## TaCo2 (Fd-3m), -1.5% biaxial strain in the (001) plane
EAM (force field) results
V/N: 12.9 Å3/atom
measured: unstrained TaCo2 (Fd-3m): volume = 12.59 Å³/atom (diffraction)

## BaPd₃O₄ (Cmmm, orthorhombic)
PET-OMat-S (machine-learned potential) results
V/N: 17.1 Å3/atom